Calculations on ScAgIn₂ (Fm-3m, No. 225) with MACE-MPA-0 (machine-learned potential) yield a volume of 22 Å³ per atom.
With PET-OMAD-S (machine-learned potential), we obtain for ZrPtPb (F-43m) a shear modulus (Hill average) of 55.37 GPa, a Young's modulus (Hill average) of 145.5 GPa, an elastic constant C11 of 191.2 GPa, an elastic constant C12 of 99.53 GPa, an elastic constant C44 of 62.83 GPa and a Poisson's ratio (Hill average) of 0.314.
With MACE-MPA-0 (machine-learned potential), we obtain for AgIn₂AsS₄ (Pmn2₁, No. 31) (remark: doubtful: it relaxed to a cell whose proportions differ from the given one's by over 8%; without LO-TO splitting) a highest zone-center phonon frequency of 347 cm⁻¹.
With DFT-PBEsol, we obtain for EuHCl (P4/nmm, No. 129) (-1% uniaxial strain parallel to [110]) a mean transverse strain of 0.266 %.
With r2SCAN+rVV10, we obtain for PtTaNbTe₆ (Cm, No. 8) a shortest distance from Te to its first shell of neighbours of 2.616 Å and a longest distance from Te to its first shell of neighbours of 2.952 Å.
Calculations on MoC (P6₃/mmc, No. 194) (in the MoN lattice) with DFT-HSE06 yield a bulk modulus of 449 GPa.
With DFT-PBEsol, we obtain for Pt₄AgPdPb₂ (I4/mmm, No. 139) a density of 17.19 g/cm³, a mean distance to the nearest neighbour of 2.883 Å, a lattice constant a of 5.792 Å, a lattice constant c of 8.116 Å and a mean distance from the Pb site to its 12 nearest neighbours of 2.887 Å.
Calculations on CuAu₆In₂ (C2/m, No. 12) with SevenNet-l3i5 (machine-learned potential) yield a formation energy of -0.1 eV per atom.
Calculations on Au₂GeSe₃ (Cmc2₁, No. 36) with DFT-r2SCAN yield a hole mass (harmonic mean over directions) of 0.715 m_e.
With DFT (LDA), we obtain for CaAg₂GeS₄ (I-42m, No. 121) (-1% uniaxial strain parallel to [001]) a density of states within about 0.2 eV of the Fermi level of 0.013 states/eV per atom.
Calculations on Au3Cu (Imm2) with DFT-HSE06 (remark: doubtful: it includes the strain energy of another functional's geometry) yield a formation energy of 0.0 eV per atom. Experiment gives Au3Cu (phase not stated) a formation enthalpy of -16.1 kJ/mol (298 K).
With PBEsol+DMFT, we obtain for RhPd (I4₁/amd, No. 141) (+3% uniaxial strain parallel to [001]) a largest lasting moment of a d shell in the paramagnet of 0.272 μB, a largest instantaneous moment of a d shell of 1.318 μB and a mass enhancement of the quasiparticles of 1.309.
With DFT-PBEsol, we obtain for Ti3TaSn2 (P-3m1) a volume of 18 Å³ per atom.
Calculations on U₂Rh₂In (P4/mbm, No. 127) with DFT (LDA) (remark: doubtful: it includes the strain energy of another functional's geometry) yield a formation energy of -0.2 eV per atom.
With TM, we obtain for NiAu₂ (I4/mmm, No. 139) a reflectance at 589 nm of 60.88 %, a refractive index at 589 nm of 2.504, an extinction coefficient at 589 nm of 3.651, a refractive index at 193 nm of 1.502 and an extinction coefficient at 193 nm of 1.646.
Calculations on ZrHfSnS6 (P3m1) with rev-vdW-DF2 yield a formation energy of -1.3 eV per atom.
With PET-OMAD-S (machine-learned potential), we obtain for Cs₂Zn₂SbP (P-6m2, No. 187) (P-6m2-ordered, unlike-pair fraction 0%) a volume of 31 Å³ per atom.
Calculations on CuAl2S3I (Cm) (+1.5% uniaxial strain along [100]) with DFT-HSE06 yield a volume of 23 Å³ per atom.
With DFT-HSE06, we obtain for Mg₂CdAs₂O₈ (P-1, No. 2) (in the Mg₂CuAs₂O₈ lattice) a calculated band gap of 4.5 eV.
Calculations on V₃AuN (Pm-3m, No. 221) with SevenNet-0 (machine-learned potential) yield a formation energy of -0.6 eV per atom.
Calculations on SrMg₄O₅ (C2/m, No. 12) (biaxial ε∥ = +1.5%, (001) plane) with rigid-ion Morse (force field) yield an energy relative to the unstrained cell of 3.049 meV/atom and a mean in-plane stress, positive in tension of 2.805 GPa.
With MS-PBEl, we obtain for MnCu₄Hg₅ (P4/mmm, No. 123) (remark: doubtful: it includes the strain energy of another functional's geometry) a formation energy of 0.1 eV per atom.
Calculations on Al₂SeSCl₂ (Pm, No. 6) with DFT (LDA) yield a hole mass (harmonic mean over directions) of 1.224 m_e.
Calculations on ScInGa₂O₆ (Imm2, No. 44) with DFT-HSE06 yield a volume of 11 Å³ per atom.
With PBEsol+DMFT, we obtain for Fe4Ir (I4/m) a largest lasting moment of a d shell in the paramagnet of 1.974 μB and a largest instantaneous moment of a d shell of 2.446 μB.
Calculations on Co₂InAg₃Ru₄ (Amm2, No. 38) (in the Co₂InAg₃Cu₄ lattice) with HISS yield a density of states within about 0.2 eV of the Fermi level of 0.351 states/eV per atom, a spin polarisation near the Fermi level of -15.47 % and a largest spin moment on one atom of 2.254 μB.
Calculations on Sc₈Ru₂ZnHg (I4/mmm, No. 139) with PET-OMat-S (machine-learned potential) (remark: without LO-TO splitting) yield a highest zone-center phonon frequency of 273 cm⁻¹.
With r2SCAN+SOC, we obtain for BaIrRh2In4 (R-3m) (+1.5% biaxial strain in the (11-20) plane) a density of states within about 0.2 eV of the Fermi level of 0.529 states/eV per atom.
Calculations on beta-cristobalite SiO₂ (Fd-3m, No. 227) with rigid-ion Morse (force field) yield a volume of 17 Å³ per atom. In the lab, it shows a volume of 15.04 Å³/atom (diffraction).
Calculations on S (P3₂21, No. 154) with GW (G₀W₀@PBE) yield a calculated smallest direct gap of 3.844 eV.
Calculations on LaYScAlO₆ (R3, No. 146) with DFT-PBEsol yield a mean electron effective mass of 1.56 electron masses.
Calculations on RaSr₂PdO₅ (Immm, No. 71) with PET-MAD-S 1.6 (machine-learned potential) yield a volume of 16 Å³ per atom.